Relaxed structures from a DFT study of interstitial As in Sb2S3 (Pnma)

They can include metastable forms and reference structures, such as a clean host or a free molecule. Learned potentials proposed many of the starting structures, and made any amorphous part.

A periodic cell (AsS72Sb48, charge +5), relaxed in r2SCAN+rVV10:
121
Lattice="0 11.4668 -11.2231 0 -11.4668 -11.2231 -11.522 0 -11.2231" pbc="T T T"
Sb -11.493 3.205 -29.714
Sb -9.727 -1.129 -28.157
S -7.626 1.392 -27.055
S -11.509 1.374 -26.966
S -11.455 -2.28 -26.433
S -7.644 -2.252 -26.443
Sb -9.579 2.489 -25.766
S -9.582 -5.177 -25.492
S -9.614 6.314 -25.492
S -9.544 0.516 -24.193
S -5.748 0.552 -24.201
Sb -9.636 -3.126 -23.889
Sb -5.765 -3.052 -23.941
S -11.494 3.453 -23.492
S -7.666 3.482 -23.412
S -7.651 7.19 -22.785
S -7.679 -4.246 -22.718
S -11.515 7.211 -22.724
Sb -11.483 1.2 -22.484
Sb -3.845 1.226 -22.46
Sb -7.643 1.197 -22.434
Sb -9.588 -6.9 -21.732
Sb -9.624 4.561 -21.733
Sb -5.817 4.586 -21.745
S -1.938 -1.418 -21.451
S -9.558 -1.502 -21.359
S -5.726 -1.405 -21.449
S -9.626 9.95 -21.348
S -9.573 -9.161 -20.712
S -9.63 2.301 -20.713
S -5.747 2.367 -20.67
S -1.936 2.371 -20.671
Sb -7.607 -2.577 -20.175
Sb -3.834 -2.522 -20.168
S -3.841 -6.218 -19.958
S -7.637 -6.273 -19.944
S -11.479 -6.225 -19.949
Sb -11.326 -2.632 -19.885
S -7.731 5.237 -19.95
S -3.84 5.334 -19.878
Sb -7.857 8.816 -19.874
S -7.604 -0.503 -18.663
S -0.065 -0.514 -18.665
S -3.829 -0.501 -18.645
S -7.627 10.956 -18.644
Sb -7.702 3.203 -18.486
Sb -7.647 -8.299 -18.393
Sb -3.838 3.264 -18.319
S -9.648 -3.363 -18.017
S -9.549 8.083 -18.018
S -5.724 7.938 -17.872
S -1.931 -3.451 -17.845
S -5.74 -3.443 -17.844
S -9.545 -7.225 -17.17
S -9.654 4.238 -17.163
S -5.745 -7.156 -17.146
S -1.933 -7.16 -17.142
S -5.826 4.298 -17.107
S -1.853 4.296 -17.106
Sb -1.949 -1.15 -16.885
Sb -9.47 -1.106 -16.942
Sb -5.73 -1.147 -16.876
Sb -5.904 10.23 -16.82
Sb -3.861 -4.546 -16.224
Sb -7.631 -4.584 -16.07
Sb -0.074 -4.592 -16.088
Sb -11.477 -4.662 -15.893
S -3.84 1.534 -15.867
Sb -7.724 6.793 -15.891
S -3.844 -10.042 -15.824
Sb -3.835 6.812 -15.792
S -7.694 1.375 -15.734
S -7.741 -2.261 -15.215
S -3.837 -2.321 -15.132
S -3.835 9.133 -15.012
Sb -5.74 -8.936 -14.561
Sb -1.953 -8.934 -14.557
Sb -5.789 2.627 -14.615
Sb -1.896 2.631 -14.629
Sb -9.632 2.487 -14.532
S -5.827 -5.237 -14.417
S -1.859 -5.249 -14.417
S -5.814 6.258 -14.196
S -1.847 6.259 -14.194
S -1.933 -10.916 -12.977
S -9.658 0.515 -12.961
S -5.641 0.603 -12.971
S -2.04 0.612 -12.967
Sb -5.726 -3.201 -12.883
Sb -1.954 -3.216 -12.899
Sb -1.911 8.421 -12.712
Sb -9.565 -3.099 -12.626
S -3.838 3.797 -12.491
S -7.713 3.455 -12.267
S -3.842 -7.972 -12.212
S -0.02 -7.986 -12.191
S -3.842 -4.426 -11.77
S -0.02 -4.278 -11.563
S -3.837 7.255 -11.562
Sb -3.844 1.627 -11.494
Sb -7.716 1.203 -11.254
Sb -0.047 -10.268 -11.209
Sb -1.87 -6.876 -10.525
Sb -5.796 4.689 -10.471
Sb -1.883 4.692 -10.466
S -5.668 -1.708 -10.326
S -2.028 -1.728 -10.324
As -3.839 -0.592 -9.881
S -5.644 2.327 -9.666
S -2.038 2.325 -9.676
Sb -0.062 8.88 -8.94
S -0.049 5.191 -8.715
Sb -3.834 -3.365 -8.348
S -3.837 -0.547 -7.665
S -0.052 -0.499 -7.425
Sb -3.839 3.223 -7.171
Sb -0.03 3.163 -7.162
S -1.943 -3.521 -6.655
Sb -1.774 -1.233 -5.594
S -0.06 1.397 -4.606
S -0.029 -2.244 -3.995

A periodic cell (AsS36Sb24, charge +5), relaxed in r2SCAN+rVV10 with forces of up to 0.11 eV/Å left:
61
Lattice="0 0 -11.2231 0 -11.4668 0 -11.522 0 0" pbc="T T T"
Sb -11.402 -10.282 -11.161
Sb -7.862 -10.296 -11.171
Sb -3.854 -10.154 -10.794
Sb -5.773 -6.865 -10.501
Sb -1.945 -6.844 -10.492
Sb -9.604 -6.782 -10.296
S -1.933 -1.485 -10.263
S -5.796 -1.476 -10.25
S -9.624 -1.424 -10.201
S -9.63 -9.278 -9.584
S -5.784 -9.156 -9.427
S -1.904 -9.14 -9.415
Sb -7.694 -2.57 -8.973
Sb -3.859 -2.58 -8.986
Sb -0.014 -2.555 -8.968
S -11.483 -6.311 -8.676
S -7.719 -6.343 -8.675
S -3.851 -6.212 -8.731
S -7.693 -0.53 -7.452
S -3.847 -0.49 -7.533
S -0.022 -0.516 -7.441
Sb -3.816 -8.262 -7.338
Sb -7.699 -8.365 -6.976
Sb -11.476 -8.322 -6.985
S -5.673 -3.461 -6.611
S -9.601 -3.425 -6.626
S -2.003 -3.447 -6.603
S -5.717 -7.259 -5.882
S -1.944 -7.208 -5.902
Sb -5.838 -1.128 -5.855
S -9.571 -7.128 -5.838
Sb -1.879 -1.114 -5.85
Sb -9.611 -1.224 -5.524
Sb -3.796 -4.887 -5.036
Sb -11.483 -4.52 -4.901
Sb -7.664 -4.519 -4.906
S -3.933 -9.994 -4.617
S -7.731 -9.917 -4.49
S -0.006 -9.885 -4.508
S -7.683 -2.252 -3.919
S -0.005 -2.257 -3.91
S -3.874 -2.082 -3.683
Sb -9.627 -8.775 -3.24
Sb -5.925 -8.734 -3.199
Sb -1.809 -8.718 -3.185
S -9.591 -5.2 -3.155
S -5.661 -5.119 -3.203
S -1.987 -5.139 -3.199
As -3.866 -0.034 -3.024
S -5.687 -11.013 -1.858
S -2.012 -11.026 -1.942
S -9.628 -10.913 -1.752
Sb -9.596 -3.207 -1.65
Sb -5.764 -3.193 -1.503
Sb -1.9 -3.193 -1.491
S -7.602 -8.102 -1.078
S -0.142 -8.103 -1.123
S -3.843 -8.041 -0.891
S -11.494 -4.345 -0.33
S -7.686 -4.339 -0.332
S -3.825 -4.331 -0.289

A periodic cell (AsS72Sb48, charge +5), relaxed in r2SCAN+rVV10:
121
Lattice="0 11.4668 -11.2231 0 -11.4668 -11.2231 -11.522 0 -11.2231" pbc="T T T"
Sb -9.648 -1.189 -27.996
Sb -11.504 -4.56 -27.311
S -7.811 1.556 -26.897
S -11.511 -2.285 -26.313
S -7.683 -2.237 -26.334
Sb -9.758 2.653 -25.699
S -9.58 -5.201 -25.553
As -3.865 0.033 -25.459
S -9.627 6.263 -25.548
S -5.689 0.463 -24.317
S -9.766 0.551 -24.195
Sb -9.588 -3.199 -24.04
Sb -5.783 -3.154 -23.903
S -7.641 3.355 -23.578
S -7.687 -4.336 -22.753
S -11.497 -4.271 -22.725
S -7.715 7.197 -22.727
Sb -11.218 -10.281 -22.397
Sb -7.999 1.192 -22.393
Sb -3.841 1.354 -22.018
Sb -9.653 4.635 -21.566
Sb -5.753 4.625 -21.649
Sb -9.56 -6.821 -21.539
S -1.928 -1.453 -21.395
S -9.581 -1.406 -21.386
S -5.767 -1.448 -21.383
S -9.638 10.062 -21.39
S -9.668 -9.213 -20.733
S -9.562 2.256 -20.734
S -5.789 2.314 -20.657
S -1.906 2.326 -20.646
Sb -11.508 -2.524 -20.204
Sb -7.699 8.942 -20.2
Sb -3.845 -2.554 -20.117
Sb -7.667 -2.52 -20.072
S -3.858 -6.146 -19.872
S -11.431 5.182 -19.861
S -7.679 5.211 -19.894
S -3.859 5.212 -19.916
S -7.781 -6.284 -19.846
S -7.665 -0.509 -18.571
S -3.848 -0.509 -18.614
S -0.039 -0.51 -18.581
S -7.699 10.986 -18.65
Sb -3.852 3.134 -18.346
Sb -7.684 3.214 -18.31
Sb -0.01 3.222 -18.307
Sb -7.73 -8.318 -18.232
Sb -11.482 3.152 -18.242
S -5.762 -3.453 -17.836
S -1.929 -3.452 -17.833
S -9.618 -3.415 -17.813
S -5.692 8.048 -17.805
S -9.599 8.053 -17.827
S -5.824 -7.238 -17.082
S -1.874 -7.224 -17.119
S -9.549 4.334 -17.054
S -5.726 4.33 -17.122
S -1.983 4.331 -17.116
S -9.662 -7.142 -17.038
Sb -5.848 10.377 -17.032
Sb -5.747 -1.183 -16.857
Sb -1.94 -1.18 -16.86
Sb -9.568 -1.189 -16.761
Sb -3.829 6.596 -16.229
Sb -7.697 -4.564 -16.081
Sb -3.837 -4.576 -16.081
Sb -7.676 6.966 -16.083
S -3.9 -9.979 -15.846
S -7.603 1.474 -15.763
S -3.851 1.459 -15.787
S -0.089 1.477 -15.762
S -11.409 1.575 -15.674
S -7.7 -2.289 -15.08
S -3.845 -2.336 -15.071
S -3.861 9.44 -14.871
Sb -5.728 2.599 -14.508
Sb -1.975 2.594 -14.511
Sb -9.459 2.659 -14.481
Sb -5.989 -8.716 -14.417
S -5.667 6.378 -14.381
S -2.033 6.38 -14.379
Sb -1.686 -8.716 -14.348
S -5.794 -5.244 -14.323
S -1.887 -5.243 -14.326
S -2.006 -11.018 -13.128
S -9.458 0.559 -12.973
S -5.689 0.571 -12.966
S -2.007 0.562 -12.977
Sb -9.637 -3.198 -12.816
Sb -5.774 -3.23 -12.798
Sb -1.924 -3.229 -12.791
Sb -1.929 8.322 -12.673
S -0.065 -8.114 -12.383
S -3.836 -8.022 -12.116
S -7.623 3.473 -12.138
S -3.849 3.505 -12.092
S -0.086 3.471 -12.138
S -3.844 -4.323 -11.521
S -0.022 7.131 -11.534
S -3.852 7.184 -11.478
Sb -0.156 1.145 -11.279
Sb -7.54 1.157 -11.264
Sb -3.852 1.211 -11.116
Sb -5.762 4.596 -10.467
Sb -1.92 4.601 -10.454
Sb -1.981 -6.825 -10.402
S -5.77 -1.446 -10.223
S -1.915 -1.446 -10.225
S -5.748 2.359 -9.377
S -1.952 2.365 -9.357
Sb -3.843 -2.524 -8.946
Sb -0.02 8.944 -8.857
S -0.014 -6.244 -8.651
S -3.845 -0.46 -7.481
S -0.006 -0.485 -7.411
Sb -3.822 3.231 -7.382
S -2.002 -3.414 -6.555
Sb -1.853 -1.081 -5.792
Sb -0.003 -4.498 -4.855
S -0.011 -2.238 -3.873

A periodic cell (AsS36Sb24, charge +5), relaxed in r2SCAN+rVV10 with forces of up to 0.13 eV/Å left:
61
Lattice="0 0 -11.2231 0 -11.4668 0 -11.522 0 0" pbc="T T T"
Sb -7.533 -10.222 -11.143
Sb -0.109 -10.201 -11.016
Sb -1.94 -6.883 -10.463
Sb -9.632 -6.882 -10.415
Sb -5.778 -6.83 -10.26
S -9.583 -1.531 -10.267
S -5.756 -1.435 -10.193
S -1.902 -1.428 -10.11
S -5.821 -9.236 -9.536
S -1.921 -9.197 -9.483
S -9.599 -9.12 -9.388
Sb -7.646 -2.736 -9.18
Sb -11.491 -2.65 -8.976
Sb -3.847 -2.571 -8.858
S -3.857 -6.34 -8.681
S -0.035 -6.2 -8.714
S -7.652 -6.226 -8.633
S -7.586 -0.488 -7.558
S -11.356 -0.529 -7.439
S -3.857 -0.49 -7.412
Sb -11.491 -8.235 -7.268
Sb -7.665 -8.263 -7.035
Sb -3.804 -8.316 -6.895
S -9.609 -3.622 -6.777
S -5.724 -3.415 -6.598
S -1.877 -3.414 -6.603
Sb -9.338 -1.351 -6.213
S -9.632 -7.155 -5.87
S -1.846 -7.161 -5.862
S -5.721 -7.11 -5.832
Sb -2.042 -1.129 -5.71
Sb -5.703 -1.164 -5.564
Sb -3.801 -4.498 -4.924
Sb -11.505 -4.637 -4.757
Sb -7.605 -4.566 -4.833
S -0.086 -10.028 -4.587
S -7.726 -9.902 -4.545
S -3.869 -9.933 -4.472
S -7.774 -2.205 -4.039
S -3.834 -2.19 -3.923
As -10.457 -0.324 -3.934
S -0.177 -2.155 -3.622
Sb -5.81 -8.842 -3.242
Sb -9.518 -8.718 -3.187
S -9.591 -5.167 -3.072
S -5.758 -5.117 -3.113
S -1.877 -5.048 -3.078
Sb -2.076 -8.849 -2.987
S -9.698 -11.116 -1.964
S -5.782 -10.938 -1.762
S -1.901 -10.971 -1.704
Sb -5.736 -3.13 -1.567
Sb -9.603 -3.155 -1.465
Sb -1.972 -3.079 -1.368
S -7.816 -8.078 -1.133
S -3.805 -8.09 -1.064
S -11.507 -8.022 -0.958
S -7.625 -4.295 -0.281
S -3.885 -4.304 -0.296
S -0.006 -4.276 -0.271
Sb -3.863 -10.386 -0.072

A periodic cell (AsS72Sb48, charge +5), relaxed in r2SCAN+rVV10:
121
Lattice="0 11.4668 -11.2231 0 -11.4668 -11.2231 -11.522 0 -11.2231" pbc="T T T"
S -11.324 -0.514 -29.891
Sb -11.514 3.232 -29.779
Sb -9.309 -1.343 -28.653
Sb -11.512 -4.622 -27.201
S -7.578 1.592 -26.997
S -7.782 -2.224 -26.494
As -10.498 -0.333 -26.412
Sb -9.421 2.722 -25.646
S -9.627 -5.15 -25.522
S -9.555 6.221 -25.528
S -9.618 0.319 -24.498
S -5.646 0.541 -24.228
Sb -5.797 -3.149 -23.976
Sb -9.608 -3.174 -23.854
S -7.756 3.344 -23.65
S -11.5 3.403 -23.473
S -11.507 -7.983 -23.362
S -7.627 7.22 -22.773
S -7.686 -4.316 -22.71
Sb -3.7 1.135 -22.524
Sb -11.489 -10.269 -22.387
Sb -7.449 1.197 -22.425
Sb -9.609 -6.875 -21.678
Sb -9.639 4.563 -21.639
Sb -5.716 4.59 -21.591
S -9.554 9.975 -21.507
S -9.609 -1.478 -21.398
S -5.8 -1.416 -21.403
S -1.901 -1.38 -21.345
S -5.841 2.215 -20.776
S -9.594 2.296 -20.692
S -1.905 2.307 -20.653
S -9.6 -9.117 -20.627
Sb -7.623 8.741 -20.492
Sb -11.494 8.883 -20.221
Sb -11.49 -2.584 -20.085
Sb -7.682 -2.556 -20.114
Sb -3.838 -2.51 -20.143
S -7.64 -6.228 -19.868
S -3.762 -6.246 -19.922
S -3.939 5.138 -19.904
S -7.684 5.221 -19.925
S -7.54 10.984 -18.757
S -11.521 -0.527 -18.609
S -7.744 -0.516 -18.609
S -3.926 -0.456 -18.639
Sb -7.711 3.211 -18.359
Sb -7.642 -8.282 -18.313
Sb -11.506 3.169 -18.346
Sb -3.855 3.13 -18.23
S -9.602 7.858 -18.014
S -1.905 -3.375 -17.868
S -9.613 -3.464 -17.812
S -5.766 -3.408 -17.831
S -5.733 8.025 -17.818
S -9.58 -7.205 -17.121
S -5.686 -7.11 -17.121
S -1.845 -7.106 -17.098
S -9.64 4.349 -17.148
S -5.803 4.315 -17.084
S -1.941 4.259 -17.146
Sb -9.611 -1.18 -16.857
Sb -2.14 -1.122 -16.925
Sb -5.858 -1.141 -16.833
Sb -5.638 10.27 -16.783
Sb -7.657 -4.561 -16.093
Sb -3.81 -4.491 -16.136
Sb -7.628 6.893 -16.058
Sb -3.844 6.901 -16.107
Sb -11.515 -4.603 -16.044
S -3.76 -9.996 -15.791
S -0.075 1.418 -15.848
S -11.51 1.459 -15.794
S -7.758 1.456 -15.806
S -3.929 1.536 -15.704
S -3.828 -2.196 -15.163
S -7.67 -2.294 -15.083
S -3.853 9.181 -15.089
S -11.516 -2.345 -15.033
S -0.215 -2.149 -14.853
Sb -5.644 -8.852 -14.493
Sb -1.877 -8.877 -14.53
Sb -9.621 2.56 -14.501
Sb -5.883 2.605 -14.525
S -5.699 -5.177 -14.347
S -1.871 -5.064 -14.317
S -1.955 6.249 -14.302
S -5.811 6.306 -14.312
Sb -2.125 2.606 -14.195
S -1.833 -10.92 -12.996
S -5.857 0.54 -13.004
S -9.61 0.558 -12.967
Sb -9.654 -3.164 -12.879
S -1.952 0.481 -12.944
Sb -5.71 -3.179 -12.846
Sb -1.946 8.284 -12.833
Sb -1.978 -3.098 -12.543
S -3.833 3.382 -12.345
S -3.788 -8.021 -12.187
S -7.705 3.49 -12.156
S -3.868 -4.352 -11.491
S -0.018 -4.296 -11.47
S -3.894 7.228 -11.531
S -0.024 7.21 -11.547
Sb -3.976 1.125 -11.269
Sb -7.714 1.199 -11.23
Sb -0.134 1.247 -11.069
Sb -1.932 -6.923 -10.485
Sb -1.916 4.609 -10.437
Sb -5.843 4.61 -10.342
S -5.698 -1.417 -10.184
S -1.913 -1.478 -10.131
S -5.701 2.303 -9.479
S -1.92 2.267 -9.532
Sb -3.835 -2.569 -8.828
S -0.011 -6.185 -8.695
S -0.015 5.205 -8.732
S -3.791 -0.522 -7.36
Sb -3.802 3.236 -7.097
S -1.907 -3.463 -6.578
Sb -1.878 -1.172 -5.63

A periodic cell (AsS36Sb24, charge +4, atomic moments summing to 0.7 μB), relaxed in r2SCAN+rVV10:
61
Lattice="0 0 -11.2231 0 -11.4668 0 -11.522 0 0" pbc="T T T"
Sb -5.708 -6.981 -10.696
Sb -9.703 -6.948 -10.644
Sb -1.917 -6.813 -10.452
S -9.675 -1.403 -10.177
S -5.732 -1.424 -10.18
S -1.914 -1.341 -10.162
S -5.759 -9.194 -9.595
S -9.568 -9.153 -9.525
S -1.974 -9.056 -9.336
Sb -3.774 -2.581 -9.027
Sb -7.708 -2.537 -8.97
Sb -0.043 -2.547 -8.907
S -7.63 -6.293 -8.823
S -11.467 -6.204 -8.779
S -3.896 -6.179 -8.816
Sb -3.666 -8.277 -7.499
S -7.68 -0.527 -7.425
Sb -7.708 -8.412 -7.324
Sb -11.465 -8.252 -7.291
S -3.885 -0.644 -7.335
S -0.045 -0.547 -7.349
S -5.713 -3.577 -6.787
As -7.303 -5.272 -6.571
S -9.594 -3.453 -6.645
S -1.922 -3.522 -6.493
S -9.507 -7.21 -5.992
S -1.877 -7.195 -6.033
S -5.944 -7.028 -5.992
Sb -9.668 -1.166 -5.716
Sb -5.812 -1.219 -5.701
Sb -1.963 -1.199 -5.507
Sb -11.499 -4.514 -4.95
Sb -3.696 -4.622 -4.753
S -3.898 -10.014 -4.662
S -0.027 -10.028 -4.68
S -7.666 -10.062 -4.613
Sb -7.664 -4.521 -3.976
S -11.496 -2.292 -3.875
S -3.887 -2.327 -3.866
S -7.663 -2.176 -3.611
Sb -1.959 -8.895 -3.522
Sb -9.618 -8.929 -3.448
Sb -5.786 -8.965 -3.304
S -1.862 -5.203 -3.077
S -5.688 -5.255 -2.759
S -9.643 -5.24 -2.815
S -9.645 -10.958 -1.861
S -1.91 -10.9 -1.887
S -5.723 -10.984 -1.804
Sb -1.883 -3.116 -1.604
Sb -5.699 -3.017 -1.352
Sb -9.624 -3.005 -1.341
S -7.69 -8.067 -1.116
S -3.81 -8.006 -1.049
S -0.015 -7.982 -1.033
S -0.026 -4.251 -0.269
S -3.745 -4.236 -0.27
Sb -11.507 -10.338 -0.246
S -7.661 -4.165 -0.185
Sb -3.858 -10.318 -0.133
Sb -7.694 -10.278 -0.03

A periodic cell (AsS36Sb24, charge +4, atomic moments summing to 0.7 μB), relaxed in r2SCAN+rVV10 with forces of up to 0.15 eV/Å left:
61
Lattice="0 0 -11.2231 0 -11.4668 0 -11.522 0 0" pbc="T T T"
Sb -11.47 -10.365 -11.152
Sb -3.932 -10.363 -11.163
Sb -7.702 -10.327 -11.178
Sb -9.608 -6.943 -10.452
Sb -5.777 -6.939 -10.456
S -9.666 -1.553 -10.229
S -5.766 -1.508 -10.229
Sb -1.941 -7.281 -10.123
S -1.946 -1.377 -10.087
S -9.603 -9.214 -9.458
S -5.788 -9.208 -9.464
S -1.935 -9.499 -9.191
Sb -7.702 -2.695 -9.16
Sb -3.902 -2.589 -8.837
Sb -0.001 -2.616 -8.823
S -7.692 -6.265 -8.708
S -0.063 -6.31 -8.653
S -3.813 -6.309 -8.646
S -7.698 -0.617 -7.486
S -11.497 -0.538 -7.412
S -3.888 -0.528 -7.418
Sb -11.46 -8.382 -7.094
Sb -3.898 -8.385 -7.092
Sb -7.684 -8.241 -7.125
S -1.93 -3.386 -6.681
S -9.607 -3.464 -6.597
S -5.76 -3.463 -6.595
S -1.914 -7.329 -5.857
S -9.601 -7.137 -5.874
S -5.76 -7.146 -5.869
Sb -9.6 -1.117 -5.759
Sb -5.812 -1.111 -5.772
Sb -1.932 -1.163 -5.607
Sb -11.431 -4.51 -4.964
Sb -3.917 -4.501 -4.967
Sb -7.674 -4.642 -4.86
S -11.514 -10.085 -4.588
S -3.912 -10.071 -4.586
S -7.709 -10.018 -4.49
S -3.798 -2.273 -3.859
S -0.046 -2.276 -3.883
S -7.669 -2.364 -3.795
Sb -1.945 -8.909 -3.494
S -1.907 -5.501 -3.263
Sb -9.628 -8.955 -3.234
Sb -5.788 -8.945 -3.235
S -9.634 -5.208 -3.144
S -5.716 -5.216 -3.149
Sb -5.834 -3.087 -1.853
Sb -9.511 -3.089 -1.825
S -9.633 -10.98 -1.725
S -5.762 -10.972 -1.726
S -1.934 -10.976 -1.731
Sb -1.91 -2.197 -1.436
As -1.902 -5.421 -1.071
S -7.698 -8.053 -0.971
S -3.771 -8.071 -0.867
S -0.097 -8.081 -0.861
S -3.629 -4.032 -0.463
S -7.67 -4.205 -0.446
S -0.159 -4.028 -0.445

A periodic cell (AsS36Sb24, charge -1), relaxed in r2SCAN+rVV10:
61
Lattice="0 0 -11.2231 0 -11.4668 0 -11.522 0 0" pbc="T T T"
Sb -0.026 -10.234 -11.151
Sb -3.818 -10.217 -11.138
Sb -1.882 -6.853 -10.284
Sb -9.631 -6.807 -10.264
Sb -5.632 -6.801 -10.248
S -9.655 -1.529 -10.157
S -5.778 -1.519 -10.148
S -1.955 -1.489 -10.12
S -1.913 -9.177 -9.387
S -5.677 -9.055 -9.172
S -9.63 -9.038 -9.159
Sb -7.713 -2.6 -8.907
Sb -3.85 -2.614 -8.866
Sb -0.053 -2.629 -8.868
S -7.649 -6.149 -8.497
S -3.689 -6.208 -8.433
S -0.111 -6.207 -8.44
S -11.499 -0.569 -7.42
S -7.706 -0.567 -7.405
S -3.904 -0.552 -7.41
Sb -7.658 -8.291 -7.227
Sb -11.499 -8.318 -7.114
Sb -3.811 -8.318 -7.074
S -1.92 -3.443 -6.665
S -9.595 -3.478 -6.597
S -5.795 -3.464 -6.592
S -9.595 -7.249 -5.796
S -5.724 -7.249 -5.765
S -1.892 -7.251 -5.656
Sb -9.647 -1.193 -5.656
Sb -5.787 -1.182 -5.656
Sb -1.95 -1.144 -5.634
Sb -0.049 -4.551 -4.869
Sb -3.808 -4.54 -4.853
Sb -7.684 -4.548 -4.821
S -3.701 -10.264 -4.616
S -0.149 -10.291 -4.619
S -7.732 -10.107 -4.583
S -3.826 -2.254 -3.903
S -0.045 -2.262 -3.902
S -7.691 -2.291 -3.842
Sb -1.924 -8.987 -3.498
Sb -9.678 -8.911 -3.469
Sb -5.764 -8.925 -3.461
S -1.927 -5.172 -3.08
S -9.708 -5.121 -3.126
S -5.661 -5.117 -3.109
S -7.702 -7.442 -2.473
S -5.789 -10.957 -1.739
S -9.585 -10.933 -1.743
S -1.91 -10.914 -1.577
Sb -9.617 -3.153 -1.557
Sb -1.91 -3.162 -1.554
Sb -5.725 -3.145 -1.548
S -11.45 -7.938 -0.808
S -3.879 -7.936 -0.83
As -7.64 -8.064 -0.381
S -7.671 -4.305 -0.356
S -3.813 -4.288 -0.291
S -0.007 -4.291 -0.302
Sb -7.688 -10.676 -0.115

A periodic cell (AsS36Sb24, charge +5), relaxed in HSE06 with forces of up to 0.13 eV/Å left:
61
Lattice="0 0 -11.2231 0 -11.4668 0 -11.522 0 0" pbc="T T T"
Sb -5.805 -6.984 -10.632
Sb -9.655 -6.971 -10.369
Sb -1.953 -6.992 -10.385
S -9.817 -1.359 -10.209
S -1.753 -1.402 -10.201
S -5.74 -1.467 -10.105
Sb -0.025 -10.971 -9.734
S -5.788 -9.301 -9.644
S -9.646 -9.292 -9.365
S -1.927 -9.293 -9.342
S -7.718 -6.388 -8.802
S -3.86 -6.393 -8.8
Sb -11.506 -2.685 -8.835
S -0.025 -6.263 -8.681
Sb -7.591 -2.46 -8.697
Sb -3.87 -2.459 -8.725
S -0.008 -0.493 -7.471
S -7.716 -0.409 -7.34
S -3.769 -0.423 -7.341
Sb -7.625 -8.29 -7.122
Sb -3.906 -8.291 -7.126
Sb 0 -8.233 -7.101
S -5.761 -3.251 -6.881
S -1.872 -3.352 -6.604
S -9.604 -3.338 -6.617
S -5.766 -7.104 -5.951
S -9.523 -7.155 -5.922
S -1.994 -7.167 -5.921
Sb -5.735 -1.034 -5.734
Sb -2.024 -1.196 -5.454
Sb -9.447 -1.188 -5.448
Sb -11.48 -4.47 -4.924
Sb -7.649 -4.535 -4.763
Sb -3.792 -4.55 -4.768
S -0.043 -9.857 -4.712
S -7.683 -9.991 -4.565
S -3.92 -9.998 -4.565
S -3.857 -2.216 -3.956
S -7.631 -2.205 -3.938
S -11.497 -2.305 -3.826
Sb -9.613 -8.759 -3.539
Sb -1.989 -8.763 -3.535
Sb -5.796 -8.894 -3.263
S -9.518 -5.178 -3.163
S -1.935 -5.19 -3.171
S -5.729 -5.083 -3.103
S -9.72 -10.959 -2.048
S -1.851 -10.97 -2.049
S -5.788 -10.952 -1.787
Sb -9.56 -3.234 -1.569
Sb -1.872 -3.235 -1.578
Sb -5.716 -3.178 -1.362
S -0.031 -8.084 -1.187
As -0.028 -10.236 -1.084
S -7.746 -8.088 -0.995
S -3.821 -8.085 -0.999
S -11.478 -4.35 -0.368
S -7.648 -4.306 -0.257
S -3.77 -4.304 -0.267
Sb -3.959 -10.322 -0.051
Sb -7.623 -10.316 -0.032

A periodic cell (AsS36Sb24, charge +4, net moment 1 μB), relaxed in HSE06 with forces of up to 0.10 eV/Å left:
61
Lattice="0 0 -11.2231 0 -11.4668 0 -11.522 0 0" pbc="T T T"
Sb -5.798 -6.951 -10.647
Sb -9.629 -6.93 -10.434
Sb -1.957 -6.948 -10.445
S -5.75 -1.467 -10.088
S -1.777 -1.458 -10.125
S -9.764 -1.431 -10.122
S -5.788 -9.266 -9.668
Sb -0.023 -10.952 -9.633
S -9.586 -9.225 -9.427
S -1.983 -9.23 -9.411
S -7.697 -6.351 -8.834
S -3.873 -6.356 -8.834
Sb -11.508 -2.734 -8.802
S -0.02 -6.244 -8.737
Sb -7.626 -2.471 -8.724
Sb -3.876 -2.481 -8.732
S -11.516 -0.653 -7.313
S -3.774 -0.461 -7.318
S -7.714 -0.449 -7.315
Sb -7.639 -8.263 -7.166
Sb -3.887 -8.262 -7.171
Sb 0.001 -8.195 -7.149
S -5.755 -3.297 -6.777
S -9.584 -3.394 -6.564
S -1.893 -3.403 -6.552
S -9.539 -7.123 -5.966
S -5.764 -7.086 -5.984
S -1.976 -7.132 -5.966
Sb -5.735 -1.091 -5.674
Sb -9.475 -1.207 -5.452
Sb -1.996 -1.211 -5.455
Sb -11.486 -4.507 -4.876
Sb -3.803 -4.556 -4.765
Sb -7.648 -4.548 -4.758
S -0.042 -9.846 -4.748
S -7.686 -9.973 -4.6
S -3.912 -9.978 -4.597
S -3.864 -2.254 -3.899
S -7.624 -2.247 -3.887
S -11.5 -2.318 -3.812
Sb -9.616 -8.765 -3.549
Sb -1.982 -8.77 -3.539
Sb -5.793 -8.884 -3.304
S -9.529 -5.189 -3.125
S -1.931 -5.198 -3.133
S -5.733 -5.127 -3.068
S -9.731 -10.92 -2.07
S -1.839 -10.931 -2.07
S -5.791 -10.933 -1.819
Sb -9.56 -3.232 -1.558
Sb -1.877 -3.232 -1.568
Sb -5.72 -3.198 -1.406
S -0.027 -8.043 -1.228
As -0.027 -10.204 -1.023
S -7.748 -8.062 -1.045
S -3.82 -8.066 -1.048
S -11.481 -4.337 -0.351
S -7.654 -4.298 -0.251
S -3.775 -4.295 -0.259
Sb -7.635 -10.285 -0.06
Sb -3.957 -10.296 -0.077
